When SrNiAuCd [R3m] (+4.5% biaxial strain in the (11-20) plane, other dimensions held) is calculated with r2SCAN, the lowest q = 0 optical phonon frequency ν$_{opt}$ (minus sign if imaginary) is 55.98 cm-1.
When La$_2$Ag$_2$O$_5$ [C2/m, monoclinic] (at 2 GPa) is calculated with HSE06, the calculated energy band gap is 0.00 eV.
When ScInAlN$_3$ [P3m1, trigonal] (ε_[1-100] = -0.75%, uniaxial) is calculated with r2SCAN, the a is 3.114 Å, the c-axis lattice parameter is 7.653 Å, the ρ$_{calc}$ is 5.883 g/cm^3, the average nearest-neighbor distance ⟨d$_{NN}$⟩ is 2.163 Å, the shortest Al–X distance (X in the first shell) is 2.093 Å and the longest Al–neighbour distance in the first coordination sphere is 2.138 Å.
We ran HSE06 on tetragonal Li4OBrI [No. 107] and found that its calculated energy band gap is 5.36 eV.
We ran mTASK on SrPbCdO2Br2 [Cm] (remark: doubtful) and found that its electron effective mass m* is 0.86 m0.
When FrKF2 [R-3m] is calculated with PBEsol, the volume is 23.3 A^3/atom.
As measured, unstrained BaAgP (P63/mmc) has a volume of 25.76 Å³/atom (diffraction). When BaAgP [P-6m2, hexagonal] (ε_[0001] = -4.5%, uniaxial) is calculated with PET-MAD-S 1.6 (machine-learned potential), the volume is 25.4 A^3/atom.
We ran PBEsol on K$_2$NaLiZn$_2$S$_4$ [C222, orthorhombic] (remark: doubtful) and found that its hole conductivity effective mass (directional harmonic mean) is 1.146 m0.
When Ni6In2C [Fm-3m] is calculated with PET-OMat-S (machine-learned potential), the volume is 12.1 A^3/atom.
We ran r2SCAN on CoTe5 [P2/m] (remark: doubtful; without LO-TO splitting) and found that its highest optical phonon frequency at Γ is 209 cm-1.
We ran HSE06 on Nb$_2$Ni [I4/mcm, tetragonal] and found that its electronic density of states near the Fermi level (within about 0.2 eV) is 0.859 states/eV per atom.
When Na$_2$AcBiSe$_4$ [P2/m, monoclinic] is calculated with PBEsol, the formation enthalpy is -1.20 eV per atom.